First-principles data

Calculations on MgZnTe2 in P-4m2 with hybrid DFT (HSE06) yield a computed Eg (direct) of 2.54 eV.
Calculations on Ag1 Al5 S8 in R3̄m with hybrid DFT (HSE06) yield a computed Eg (direct) of 2.13 eV and a computed band gap with SOC of 2.11 eV.
In experiments on SiO2 (P42/mnm), the optical gap is 8.75 eV (single crystal, 290 K, optical absorption threshold). With hybrid DFT (HSE06), we obtain for coesite (silicon dioxide) a computed Eg (direct) of 7.90 eV.
With hybrid DFT (HSE06), we obtain for barium monogermanide (BaGe) in P2₁/c a computed Eg (direct) of 0.58 eV and a computed band gap with SOC of 0.48 eV.
With hybrid DFT (HSE06), we obtain for Al4 Ca4 Pr1 Tb3 Te16 in P1 (remark: 4f levels left out) a computed Eg (direct) of 2.00 eV and a computed band gap with SOC of 1.65 eV.
With hybrid DFT (HSE06), we obtain for Mg4 Sr1 Te5 in P2₁3 a computed Eg (direct) of 3.09 eV.
Calculations on lithium nitride (Li₃N) in P6₃/m with hybrid DFT (HSE06) yield a computed Eg (direct) of 0.23 eV.
In experiments on Ga2.25As0.75Se2.25 (alloy, sphalerite, F-43m), the band gap is 1.7 eV (conductivity and Hall vs temperature). Calculations on As1 Ga3 Se3 in Pc with hybrid DFT (HSE06) yield a computed Eg (direct) of 1.78 eV and a computed band gap with SOC of 1.72 eV.
Measurements on MgTe (F-43m) find a band gap of 3.6 eV and a band gap of 3.5 eV (quoted in the Experimental column of Table 1). Measurements on MgTe (phase not stated) find a density of 3.86 g/cm³ (hexagonal). With HSEsol, we obtain for magnesium telluride (MgTe) in F4̄3m a computed Eg (direct) of 3.25 eV, a computed band gap with SOC of 2.96 eV, a ρ of 3.80 g/cm^3 and a decomposition energy (negative if stable) of -473 meV per atom.
With hybrid DFT (HSE06), we obtain for Cr1 O25 Si11 in P2 a computed Eg (direct) of 2.54 eV.
Calculations on Ba1 Li1 Sb1 in P6₃/mmc with hybrid DFT (HSE06) yield a computed Eg (direct) of 1.45 eV.
With hybrid DFT (HSE06), we obtain for Ta2SbO6F3 in I222 a computed Eg (direct) of 5.34 eV.